rock salt CsF (Fm-3m, No. 225) was studied in HSE06, where its calculated band gap equals 7.15 eV. In the lab, CsF (Fm-3m) shows a band gap of 9.8 eV (single crystal, direct).
rock salt SrSe (Fm-3m, No. 225) was studied in PBE0, where its calculated band gap equals 3.77 eV. In the lab, it shows a band gap of 3.81 eV (single crystal, optical spectra).
rock salt LiCl (Fm-3m, No. 225) (structure from r2SCAN relaxation) was studied in DD-RSH-CAM, where its calculated band gap equals 9.72 eV. Experiment gives it a band gap of 9.4 eV (NaCl structure).
Within an optimally tuned hybrid with spin-orbit coupling, Ba2ZnWO6 (Fm-3m, No. 225) (structure from r2SCAN relaxation) is found to have a calculated band gap of 4.90 eV.